DFT results

At the r2SCANh level, Cl1 F2 I1 Pb2 (space group P4mm) shows a calculated band gap of 3.43 eV.
According to DFT (r2SCAN), BaBeSiO4 (space group P63) has a volume of 13.0 Å³ per atom.
At the PBEsol, harmonic level, Ag1 Cl1 Cs2 Te1 (space group P-6m2) (element: Ag) shows a lowest optical phonon at Γ (negative if imaginary) by PBEsol of 42 cm⁻¹, a highest phonon at Γ without the LO shift by PBEsol of 140 cm⁻¹, a lowest phonon among the waves that double the cell (negative if imaginary) by PBEsol of 21 cm⁻¹, a most imaginary phonon (negative, or 0 if there is none) by PBEsol of 0 cm⁻¹, a top of the phonon spectrum by PBEsol of 154 cm⁻¹ and a mean phonon frequency by PBEsol of 76 cm⁻¹.
At the DFT (r2SCAN) level, LiMgRuSn (space group F-43m) shows a formation energy of -0.26 eV per atom.
According to hybrid DFT (HSE06), the thallium mercury oxide Tl2Hg3O4 (space group C2/c) has a calculated band gap of 1.53 eV.
According to r2SCAN+U, H3 O11 V4 (space group Pc) has a net magnetic moment of 0.00 μB per atom.
According to DFT (r2SCAN), the Li-Nb-Ir-In compound LiNbIrIn (space group F-43m) has a density of 10.65 g/cm³, an energy above competing phases of -49 meV/atom and a cohesive energy of 4.91 eV/atom.
At the hybrid DFT (HSE06) level, the rubidium gold selenide RbAuSe3 (space group C2/c) shows a calculated band gap of 0.81 eV.
According to r2SCAN+rVV10, B3 Hf8 Te6 (space group R-3m) has a net magnetic moment of 0.00 μB per atom.
At the r2SCAN+rVV10 level, BaRuO3 (barium ruthenium trioxide) (space group Cmcm) shows a largest atomic moment of 0.98 μB, a magnetisation of 0.00 T and a lead of parallel spins over the best other order of -161 meV per magnetic atom. In experiments on BaRuO3 (3C cubic perovskite, Pm-3m), the saturation moment per atom is 0.16 μB.
According to hybrid DFT (HSE06), Ba1 Br1 I2 Li1 (space group Cmcm) has a calculated band gap of 4.34 eV.
At the DFT (PBE) level, PN2 (space group Pa-3) shows a shear modulus of 106.5 GPa and a Young's modulus of 265 GPa.
According to r2SCAN+rVV10, Br2 Co1 Se1 (space group Fdd2) (remark: the magnetic order is undecided) has a largest atomic moment of 2.01 μB, a magnetisation of 0.12 T and a lead of parallel spins over the best other order of 0.6 meV per magnetic atom.
According to r2SCAN linear response, mean field, the lithium iron nitride Li2FeN2 (space group Ibam) has a mean-field Néel temperature by linear response of 1906 K.
At the DFT (r2SCAN) level, the gadolinium ruthenium oxide Gd5Ru2O12 (space group C2/m) shows a volume of 13.6 Å³ per atom.
According to DFT (r2SCAN), the europium cadmium silicide EuCdSi (space group P63mc) has a shear modulus of 34.2 GPa and a Young's modulus of 84 GPa.
According to DFT (PBE), the barium magnesium iridium silicide BaMgIr2Si (space group P4/nmm) has a calculated band gap of 0.00 eV.
At the DFT (r2SCAN) level, the lithium copper palladium oxide Li4Cu2PdO5 (space group Pmmm) shows a formation energy of -1.36 eV per atom.
According to PBEsol, at 300 K with vibrations, elpasolite dipotassium sodium aluminum hexafluoride has a volume at 300 K with vibrations by PBEsol of 13.85 Å³ per atom. When it is measured, the volume is 13.36 Å³/atom (diffraction).
According to DFT (r2SCAN), CrN (chromium mononitride) (space group P-3m1) has a net magnetic moment of 0.00 μB per atom.
According to r2SCAN+U, F6 Fe5 H4 O4 (space group P-1) has a formation energy of -1.86 eV per atom.
According to DFT (r2SCAN), the potassium barium aluminum silicide KBaAl2Si2 (space group P-3m1) has a bulk modulus of 41 GPa.
According to DFT (r2SCAN), Ag1 P1 Se2 Sr4 (space group Cmcm) (treated as non-magnetic) has a volume of 31.3 Å³ per atom.
According to r2SCAN+rVV10, Br7 Ir3 Se1 (space group P3m1) has a volume of 25.1 Å³ per atom.
According to DFT (PBE), the Cs-Li-Pb compound Cs3LiPb4 (space group Cmcm) has a calculated least direct gap of 0.59 eV.
At the r2SCAN+rVV10 level, the copper nickel sulfide Cu3Ni2S12 (space group P2/m) shows an energy above competing phases of 39 meV/atom and a states at Fermi level of 0.35 per eV per atom.
According to r2SCAN+rVV10, KCrO2 (potassium chromite) (space group P63/mmc) has a largest atomic moment of 2.43 μB, a magnetisation of 0.00 T and a lead of parallel spins over the best other order of -15.1 meV per magnetic atom.
At the DD-r2SCANH with spin-orbit coupling level, K2Sr(SO4)2 (space group R-3m) shows an excess of the least direct gap over the band gap by DD-r2SCANH of 0.00 eV.
According to DFT (r2SCAN), Li5GdAg4 (space group C2/m) has a net magnetic moment of 0.00 μB per atom.
At the DFT (r2SCAN) level, UO3 (space group P6322) shows a volume of 14.7 Å³ per atom. Measurements on UO3 (Pm-3m) find a volume of 17.82 Å³/atom (diffraction).
According to r2SCAN+rVV10, the nickel palladium oxide Ni2PdO6 (space group P-31m) has a shear modulus of 51 GPa and a Young's modulus of 127 GPa.
According to DFT (r2SCAN), the Hf-Os compound HfOs3 (space group Pm-3m) has a volume of 15.4 Å³ per atom.